We ran PBE on a sheet of Bi$_3$AsSe$_3$Te$_3$ and found that its calculated smallest direct gap is 0.875 eV.
We ran HSE06@PBE on a sheet of BiSbSe$_2$Te (+2.25% biaxial strain in its plane) and found that its calculated smallest direct gap is 1.705 eV.
In the lab, InN (P63mc) shows a band gap of 0.7 eV (300 K, direct). We ran r2SCAN+SOC on B1 InN and found that its calculated smallest direct gap is 1.248 eV.
When ScInGa$_2$O$_6$ [R3] is calculated with HSE06, the calculated smallest direct gap is 4.228 eV.
We ran GW (G0W0@LDA) on NaCaBr3 [Pm-3m] and found that its calculated smallest direct gap is 5.510 eV.
Experimentally, BaTiO3 (Pm-3m) at ambient pressure has a band gap of 3.41 eV (thermal gap from high-temperature equilibrium conductivity (above 600 C), conductivity minimum vs PO2). We ran PBEsol on cubic BaTiO$_3$ (at 3 GPa) and found that its calculated smallest direct gap is 1.925 eV.
We ran PBEsol on K$_4$CdP$_2$ [R-3m] (on the lattice of K4ZnP2) and found that its calculated smallest direct gap is 1.121 eV.
We ran PBE+D3(BJ) on Al$_4$TeSe$_2$S [P3m1] (+2.25% shear strain between [1-100] and [11-20]) and found that its calculated smallest direct gap is 1.210 eV.
We ran HSEsol on Hg$_2$HfSe$_4$ [I-4] and found that its calculated smallest direct gap is 2.273 eV.
We ran PBEsol on Mg$_2$GeSiO$_6$ [R3] (-2% biaxial strain in the (0001) plane) and found that its calculated smallest direct gap is 5.130 eV.
In the lab, In0.75Ga0.25As (alloy, F-43m) shows a band gap of 0.57 eV (13 K, photoluminescence). We ran HSE06 on ordered In$_{0.75}$Ga$_{0.25}$As [R3m] and found that its calculated smallest direct gap is 0.339 eV.
When Ga3ScAl2N6 [P31m] (+1% biaxial strain in the (0001) plane) is calculated with GW (G0W0@PBE), the calculated smallest direct gap is 3.701 eV.
When In$_2$GaAlO$_6$ [Cm] (+2.25% uniaxial strain along [010]) is calculated with LDA, the calculated smallest direct gap is 2.000 eV.
We ran LDA on a sheet of WSeTe (+2.25% uniaxial strain along a shortest lattice vector) and found that its calculated smallest direct gap is 1.424 eV.
We ran mBJ on HfGeSiO$_6$ [P2] and found that its calculated smallest direct gap is 7.343 eV.
When Si$_2$As$_2$O [Cmc2$_1$] is calculated with PBEsol, the calculated smallest direct gap is 1.187 eV.